First-principles data

Compound & Symmetry & Case & measured & Method & Remark & Result \\
\hline
CdI2-type GeTe2 & - & - & - & r2SCAN+D4 & - & formation enthalpy 0.1 eV atom⁻¹ \\
Pb2I3Br & No. 156 & - & - & r2SCAN+rVV10 & - & volume 40 Å³/atom \\
Pt2Si & No. 62 & (210) surface plane & Pt2Si (I4/mmm): work function = 5.6 eV (approximate mid-value of reported values) & r2SCAN & - & vacuum work function 5.3 eV \\
zinc-blende BeSe & F-43m & - & - & r2SCAN & - & formation enthalpy -0.9 eV atom⁻¹ \\
NaAsSeS & Cc & - & - & HSE06 & - & calculated energy band gap 1.6 eV \\
Ac2O2(SO4) & No. 15 & - & - & r2SCAN & - & density ρ 7.13 g cm⁻³; energy relative to competing phases -126 meV/atom; cohesive energy (E_coh) 5.96 eV atom⁻¹ \\
CaMg2PdSi & No. 139 & - & - & r2SCAN & - & magnetic moment 0.0 Bohr magnetons per atom \\
ZrS2Br2 & No. 2 & (001) surface plane & - & HSE06, with the vacuum from r2SCAN+rVV10 & - & HSE06 ionization potential of the most stable surface 6.52 eV; HSE06 electron affinity 4.31 eV \\
Y3Ga5O12 & No. 230 & - & - & r2SCAN & - & magnetic moment 0.0 Bohr magnetons per atom \\
K2CuScCl6 & R3 & - & - & rev-vdW-DF2 & - & density ρ 2.57 g cm⁻³; energy relative to competing phases 30 meV/atom \\
AuTh2N2 & No. 139 & - & - & r2SCAN & - & density ρ 10.97 g cm⁻³; cohesive energy (E_coh) 6.57 eV atom⁻¹; DOS at the Fermi level 0.308 per eV per atom \\
LiAg2PO4 & I-4 & N on O's site & - & r2SCAN, against HSE06's band edges & - & energy separation between the deepest defect level and the nearest band edge 0.78 eV; donor ionization energy ΔE_D from the conduction band edge 2.06 eV; depth of the impurity acceptor level above the top of the valence band 2.01 eV \\
CuScS2 & No. 10 & - & CuScS2 (P3m1): volume = 18.40 Å³/atom (diffraction) & r2SCAN+rVV10 & - & volume 18 Å³/atom \\
PtGeS & No. 29 & (100) surface plane & - & r2SCAN+rVV10 & - & ionization potential 5.1 eV \\
BaCaSi & No. 62 & (011) surface plane & - & PBE & - & surface energy σ 0.6 J/m^2 \\
La2RuSiAs & No. 129 & - & - & r2SCAN & the magnetic order is undecided & highest magnetic moment on any atom 0.08 Bohr magnetons; saturation magnetic polarisation J_s 0.03 T; magnitude of the spin polarisation P at the Fermi energy 16 % \\